Computed values

Calculations on the (010) surface of RbCO2 [Pbam] (11.3 Å film) with sX-LDA yield a calculated energy band gap of 0.0 eV.
With DFT-r2SCAN, we obtain for a neutral Yb vacancy in YbPt2B [P6222] (36-atom cell, from the pure elements) (remark: doubtful) an energy of formation of 4.4 eV.
Calculations on substitutional S on the Se site in Pd5Se2 [P-1] (1 out of 8) with r2SCAN+SOC (remark: doubtful: it includes the strain energy of another functional's geometry) yield a substitution energy E_sub of -0.1 eV.
With DFT-r2SCAN, we obtain for a (110)-oriented MoRu3Al2 surface [P4/mmm] (film 8.4 angstroms in thickness) a specific surface energy of 2.6 J m-2.
Calculations on Sn2AsTe [P-3m1] with optB88-vdW yield a near-Fermi-level density of states (DOS, window half-width ≈ 0.4 eV) of 0.471 states/eV per atom.
With DFT-PBEsol, we obtain for MgPtGa3 [I4mm] a wavenumber of the lowest-lying optical phonon at the Brillouin zone centre (negative if imaginary) of 87.10 cm^-1.
With PET-MAD-S 1.6 (machine-learned potential), we obtain for a (101)-oriented Y5Sn3 surface [I4/mcm] (film 8.1 angstroms in thickness) a specific surface energy of 1.0 J m-2.
Calculations on Al substituting for Ga in Zr3GaN2 [P63/mmc] (1 in 6) with DFT-HSE06 yield a near-Fermi-level density of states (DOS, window half-width ≈ 0.4 eV) of 0.348 states/eV per atom.
With DFT-HSE06, we obtain for the (11-20) surface of CaSnO3 [R-3] (11.0 Å film) a conduction band minimum below the vacuum level of 3.3 eV.
Calculations on W3Mo3Cr2N8 [P3m1] with MACE-MPA-0 (machine-learned potential) yield a bulk elastic modulus of 431 GPa.
Calculations on substitutional Bi on the vanadium site (site 2 of 2) in Mo2V2S3Se5 [Pm] (1 out of 4) with BEEF-vdW yield a near-Fermi-level density of states (DOS, window half-width ≈ 0.4 eV) of 0.499 states/eV per atom, an electron spin polarization in an energy window around EF of 3.71 % and a largest on-site spin moment of 0.774 μ_B.
Calculations on 1T-NbSe2 with HSE06+D3(BJ) yield a mean atomic volume of 20 Å3/atom. Experiment gives NbSe2 (P-6m2) a volume of 21.56 Å³/atom (diffraction).
With PET-OMat-S (machine-learned potential), we obtain for substitutional In on the Pd site in PdTe5 [P2/m] (1 out of 4) a substitution energy E_sub of 0.6 eV.
With DFT-r2SCAN, we obtain for the neutral Te self-interstitial in CdGeTeO6 [P312] (27-atom cell, chemical potentials of the pure elements) an energy of formation of 5.1 eV.
Calculations on Sr4Mg3 [I4/mmm] with DFT (LDA) yield a bulk elastic modulus of 20 GPa.
Calculations on MgCdHg2S4 [I-42m] with DFT-HSE06 yield a calculated energy band gap of 1.7 eV.
With DFT-r2SCAN, we obtain for a (100)-oriented Zn3S2Te surface [Imm2] (film 9.9 angstroms in thickness) a calculated energy band gap of 2.6 eV.
Calculations on Ca4Bi3SbO14 [C2/m] with DFT-PBEsol (remark: doubtful) yield a hole effective mass (harmonic mean over directions) of 2.324 m_e.
Calculations on a (100)-oriented Mn4GaAl surface [Cmmm] (film 3.9 angstroms in thickness) with DFT-r2SCAN yield a magnetization M of 2.4 μ_B/atom.
With DFT-PBEsol, we obtain for a (110)-oriented CsCl-type SmRh surface (film 9.7 angstroms in thickness) a magnetization M of 2.8 μ_B/atom.
Calculations on a neutral As-site vacancy (site 1 of 2) in Sc5TiAs6 [C2/m] (36 atoms per supercell) with r2SCAN+SOC yield a near-Fermi-level density of states (DOS, window half-width ≈ 0.4 eV) of 0.366 states/eV per atom.
Calculations on a neutral interstitial H atom in cubic spinel CuCr2O4 (28-atom cell, chemical potentials of the pure elements) with DFT-PBEsol yield an energy of formation of 0.1 eV.
Calculations on a slab model of the (001) surface of Sr3Rh4Zn2 (thickness: approx. 8 Å, indexing: ordered cell, substitution: Pt for outermost Rh) with DFT (LDA) yield a work function φ of 3.2 eV.
With DFT-HSE06, we obtain for a neutral interstitial H atom in beta-BiF3 (32 atoms per supercell) a calculated maximum gap around the Fermi energy of 3.333 eV, a calculated ε(lowest unoccupied) − ε(highest occupied) of 1.762 eV, a net μ_spin per cell of 1 μ_B and a largest on-site spin moment of 0.181 μ_B.
Calculations on Ti4CuSe8 [I-4m2] with GFN1-xTB (tight binding) yield a near-Fermi-level density of states (DOS, window half-width ≈ 0.4 eV) of 1.949 states/eV per atom.
Calculations on substitutional Ag on the Zn site (site 1 of 2) in Sr2Zn2As3 [C2/m] (1 out of 12) with optB88-vdW (remark: doubtful: it includes the strain energy of another functional's geometry) yield a substitution energy E_sub of 0.6 eV.
Calculations on Sc5SiSeS4 [C2/m] with MACE-MPA-0 (machine-learned potential) yield a bulk elastic modulus of 69 GPa.
Calculations on substitutional Cu on the Mn site in MnCo2Al [Fm-3m] (1 out of 8) with DFT-PBEsol yield an a-axis length of 5.627 angstrom, an average nearest-neighbor distance at the 8-coordinate dopant site of 2.439 angstrom and a relative change in mean atomic volume of 0.137 %.
Calculations on Ag substituting for Sb in famatinite Cu3SbS4 [I-42m] (1 in 4) with DFT (LDA) (remark: doubtful: it includes the strain energy of another functional's geometry) yield a substitution energy E_sub of 1.1 eV.
With DFT-HSE06, we obtain for substitutional Sc on the Hf site (6-fold site) in Hf3Co4Ge2Si2 [C2/m] (1 out of 9) a near-Fermi-level density of states (DOS, window half-width ≈ 0.4 eV) of 0.358 states/eV per atom.
With DFT-HSE06, we obtain for a neutral B vacancy in YPd3AuB [P-31m] (36-atom cell, from the pure elements) (remark: doubtful: it includes the strain energy of another functional's geometry) an energy of formation of 0.2 eV.
Calculations on Ag3Al5 [P3m1] with r2SCAN+D3(BJ)-ATM yield a near-Fermi-level density of states (DOS, window half-width ≈ 0.4 eV) of 0.334 states/eV per atom.